DFT results

Within DFT-PBE, B2 W0.5Mo0.5 (remark: doubtful) is found to have a mean Fermi velocity of 5.724 10⁵ m/s.

NiSe [P6_3/mmc] (on the lattice of NiS) was studied in PW91 (remark: doubtful), where its mean Fermi velocity equals 4.664 10⁵ m/s.

Within DFT-r2SCAN, hcp La (at 8 GPa) is found to have a mean Fermi velocity of 4.522 10⁵ m/s, a Drude plasma energy (mean over directions) of 6.579 eV, a Drude plasma energy (in the basal plane) of 6.149 eV, a Drude plasma energy (along c) of 7.364 eV, a resistivity times mean free path, ρλ (mean over directions) of 6.946 10⁻¹⁶ Ω m² and a resistivity times mean free path, ρλ (in the basal plane) of 7.791 10⁻¹⁶ Ω m².

Al2CuIr [P-6m2] (on the lattice of AgCuAl2) was studied in DFT-r2SCAN (remark: doubtful), where its mean Fermi velocity equals 5.157 10⁵ m/s.

NbSiC2 [P3m1] was studied in DFT-r2SCAN, where its mean Fermi velocity equals 2.975 10⁵ m/s, its shear modulus (Hill average) equals 95.51 GPa, its Young's modulus (Hill average) equals 247.0 GPa, its elastic constant C11 equals 358.2 GPa, its elastic constant C12 equals 120.8 GPa and its elastic constant C13 equals 114.2 GPa.

B2 ScPt [Pm-3m] was studied in rVV10 (remark: doubtful), where its mean Fermi velocity equals 6.663 10⁵ m/s.

Within DFT-PBE, PtSnO2 [R-3m] (remark: doubtful) is found to have a mean Fermi velocity of 4.888 10⁵ m/s.

TaGa3 [I4/mmm] (on the lattice of TaAl3) was studied in WC (remark: doubtful), where its mean Fermi velocity equals 3.617 10⁵ m/s.

Within DFT-PBEsol, cubic O3Re [Pm-3m] (-3% biaxial strain in the (111) plane, other dimensions held) is found to have a mean Fermi velocity of 9.351 10⁵ m/s, a Drude plasma energy (mean over directions) of 6.146 eV, a Drude plasma energy (in the basal plane) of 6.095 eV, a Drude plasma energy (along c) of 6.247 eV, a resistivity times mean free path, ρλ (mean over directions) of 12.37 10⁻¹⁶ Ω m² and a resistivity times mean free path, ρλ (in the basal plane) of 12.51 10⁻¹⁶ Ω m². In the lab, O3Re (Pm-3m) shows a plasma energy of 5.5 eV (by Drude analysis of optical data, on a bulk sample).

Within DFT-PBE, hcp Zn (+2.4% biaxial strain in the (0001) plane) (remark: doubtful) is found to have a mean Fermi velocity of 12.61 10⁵ m/s.

D022 Al3V (-2.4% uniaxial strain along [110], other dimensions held) was studied in DFT (LDA), where its mean Fermi velocity equals 2.155 10⁵ m/s.

Within revTPSS, STi [P-6m2] is found to have a mean Fermi velocity of 2.399 10⁵ m/s.